DFT results

Within r2SCAN+D3(BJ)-ATM, a neutral scandium vacancy defect (VSc) (site 1 of 2) in monoclinic Sc$_2$TaNbO$_8$ in #5 (24 atoms per supercell) is found to have a theoretical widest band gap in the vicinity of the Fermi level of 2.686 eV and a theoretical occupied-unoccupied gap of 0.158 eV.

I substituting for Se (site 4 of 4) in HfZrS2Se2 in P3m1 (1 in 16) was studied in HISS, where its theoretical widest band gap in the vicinity of the Fermi level equals 1.402 eV and its theoretical occupied-unoccupied gap equals 0.000 eV.

In the lab, GaTaO4 (P2/c) shows a band gap of 4.61 eV (powder, diffuse reflectance). wolframite-type GaTaO$_4$ in #13 was studied in HISS, where its theoretical widest band gap in the vicinity of the Fermi level equals 6.030 eV and its theoretical occupied-unoccupied gap equals 6.030 eV.

Within GGA-PBEsol, rhenium at the copper position (ReCu) in cubic CuBC$_4$N$_4$ in #215 (1 of 4 replaced) is found to have a theoretical widest band gap in the vicinity of the Fermi level of 1.274 eV and a theoretical occupied-unoccupied gap of 0.000 eV.

Within r²SCAN, a neutral selenium antisite on the tellurium site (SeTe) in monoclinic Rb$_2$TeSe$_2$ in #9 (30 atoms per supercell) is found to have a theoretical widest band gap in the vicinity of the Fermi level of 1.022 eV and a theoretical occupied-unoccupied gap of 1.022 eV.

Within r2SCANh, barium nickelate in No. 186 (remark: doubtful) is found to have a theoretical widest band gap in the vicinity of the Fermi level of 2.831 eV and a theoretical occupied-unoccupied gap of 2.831 eV.

Within HSE, a neutral Sb interstitial in LaMnSbO6 in P312 (27-atom cell) is found to have a theoretical widest band gap in the vicinity of the Fermi level of 2.120 eV, a theoretical occupied-unoccupied gap of 0.000 eV, a M$_{tot}$ per cell of 14 Bohr magnetons and a highest spin magnetic moment among all atomic sites of 3.989 Bohr magnetons.

Within MS0, hafnium at the vanadium position (Hf$_{V}$) in tetragonal scheelite BiVO$_4$ (1 of 4 replaced) is found to have a theoretical widest band gap in the vicinity of the Fermi level of 1.920 eV and a theoretical occupied-unoccupied gap of 0.000 eV.

Cd substituting for In (site 2 of 3) in ZnIn3AsSe4 in P1 (1 in 12) was studied in HSE, where its theoretical widest band gap in the vicinity of the Fermi level equals 1.594 eV and its theoretical occupied-unoccupied gap equals 0.000 eV.

Within r2SCAN+rVV10, rhombohedral ordered MoSe$_{1.75}$S$_{0.25}$ in #160 is found to have a theoretical widest band gap in the vicinity of the Fermi level of 0.960 eV and a theoretical occupied-unoccupied gap of 0.960 eV.

A neutral bromine antisite on the chlorine site (BrCl) (site 4 of 6) in triclinic FrBrCl$_3$ in #1 (30 atoms per supercell) was studied in HSE, where its theoretical widest band gap in the vicinity of the Fermi level equals 3.689 eV and its theoretical occupied-unoccupied gap equals 3.689 eV.

C substituting for N in SbN2F5 in Immm (1 in 8) was studied in HSE06+D3, where its theoretical widest band gap in the vicinity of the Fermi level equals 3.598 eV, its theoretical occupied-unoccupied gap equals 3.598 eV and its M$_{tot}$ per cell equals 1 Bohr magnetons.

A neutral selenium antisite on the sulfur site (SeS) (3-fold site) in monoclinic Mg$_3$Pb$_3$S$_4$Se$_2$ in #5 (36 atoms per supercell) was studied in r²SCAN, where its theoretical widest band gap in the vicinity of the Fermi level equals 1.528 eV and its theoretical occupied-unoccupied gap equals 1.528 eV.

Te substituting for Br in RbMgSbBr6 in P312 (5.56% Te) was studied in HSE, where its theoretical widest band gap in the vicinity of the Fermi level equals 2.049 eV, its theoretical occupied-unoccupied gap equals 1.443 eV, its M$_{tot}$ per cell equals 1 Bohr magnetons and its highest spin magnetic moment among all atomic sites equals 0.614 Bohr magnetons.

A neutral S vacancy (site 3 of 4) in Hg3Zn4S7 in I-4m2 (28-atom cell) was studied in HSE, where its theoretical widest band gap in the vicinity of the Fermi level equals 1.868 eV and its theoretical occupied-unoccupied gap equals 1.868 eV.

Within HSE, rhombohedral NiCdF$_6$ in #148 is found to have a theoretical widest band gap in the vicinity of the Fermi level of 3.783 eV and a theoretical occupied-unoccupied gap of 3.783 eV.

As measured, undoped ZnGeAs2 (I-42d) has a band gap of 1.15 eV. Within HSE, indium at the germanium position (InGe) in chalcopyrite ZnGeAs$_2$ in #122 (1 of 10 replaced) is found to have a theoretical widest band gap in the vicinity of the Fermi level of 0.959 eV and a theoretical occupied-unoccupied gap of 0.000 eV.

cubic KBaHgSb in #216 was studied in HSE, where its theoretical widest band gap in the vicinity of the Fermi level equals 1.186 eV and its theoretical occupied-unoccupied gap equals 1.186 eV.

Antimony at the tin position (SbSn) in monoclinic ordered Si$_{0.5}$Ge$_{0.4}$Sn$_{0.1}$ in #5 (25% Sb-doped) was studied in GGA-PBEsol (remark: doubtful: the k-mesh, or the interpolation on it, may be too coarse), where its theoretical widest band gap in the vicinity of the Fermi level equals 0.302 eV.

In the lab, undoped Zn2SiO4 (willemite, R-3) shows a band gap of 5.4 eV. Arsenic at the zinc position (AsZn) in Zn$_2$SiO$_4$ phase II (1 of 8 replaced) was studied in DD-RSH-CAM (remark: doubtful), where its theoretical widest band gap in the vicinity of the Fermi level equals 3.850 eV.

Experiment gives undoped PtS (P42/mmc) an optical gap of 0.8 eV (298 K). Within HSE, Mg substituting for Pt in PtS in P42/mmc (12.5% Mg) is found to have a theoretical widest band gap in the vicinity of the Fermi level of 1.402 eV and a theoretical occupied-unoccupied gap of 1.402 eV.

Experimentally, SnS2 (P-3m1) has a band gap of 2.28 eV (single crystal, 300 K, indirect, XPS and IPES). SnS2 in R-3m was studied in DD-r2SCANH, where its theoretical widest band gap in the vicinity of the Fermi level equals 2.554 eV and its theoretical occupied-unoccupied gap equals 2.554 eV.

Within r2SCAN0, aluminum at the indium position (AlIn) in delafossite CuInO$_2$ (1 of 7 replaced) is found to have a theoretical widest band gap in the vicinity of the Fermi level of 2.812 eV and a theoretical occupied-unoccupied gap of 2.812 eV.

Within r²SCAN, copper at the magnesium position (CuMg) in orthorhombic MgZn$_2$S$_2$Te in #44 (1 of 5 replaced) is found to have a theoretical widest band gap in the vicinity of the Fermi level of 1.300 eV and a theoretical occupied-unoccupied gap of 0.000 eV.

Zn2SSe in Pmm2 was studied in HSE12s, where its theoretical widest band gap in the vicinity of the Fermi level equals 2.943 eV and its theoretical occupied-unoccupied gap equals 2.943 eV.

Within revPBE0, a neutral Sn interstitial in SnGe2Si5 in P-42m (32-atom cell) is found to have a theoretical widest band gap in the vicinity of the Fermi level of 0.699 eV and a theoretical occupied-unoccupied gap of 0.000 eV.

Within GW (G₀W₀@PBE), tetragonal Na$_2$BaSiSe$_4$ in #121 is found to have a theoretical widest band gap in the vicinity of the Fermi level of 3.513 eV and a theoretical occupied-unoccupied gap of 3.513 eV.

Sb4S3SeTe2 in Cm was studied in HSE06+D3(BJ), where its theoretical widest band gap in the vicinity of the Fermi level equals 0.502 eV and its theoretical occupied-unoccupied gap equals 0.502 eV.

Tin at the indium position (SnIn) in orthorhombic InGaBAs$_3$ in #44 (1 of 5 replaced) was studied in HSE, where its theoretical widest band gap in the vicinity of the Fermi level equals 0.575 eV and its theoretical occupied-unoccupied gap equals 0.000 eV.

tetragonal Li$_2$MgTiO$_4$ in #119 was studied in r2SCAN+D3(BJ), where its theoretical widest band gap in the vicinity of the Fermi level equals 2.311 eV and its theoretical occupied-unoccupied gap equals 2.311 eV.

Within GGA-PBEsol, monoclinic CaOF in #12 is found to have a theoretical widest band gap in the vicinity of the Fermi level of 3.652 eV and a theoretical occupied-unoccupied gap of 3.652 eV.

A neutral Cu vacancy in CuIrGeS4 in Imma (28-atom cell) was studied in HSE, where its theoretical widest band gap in the vicinity of the Fermi level equals 1.358 eV and its theoretical occupied-unoccupied gap equals 0.000 eV.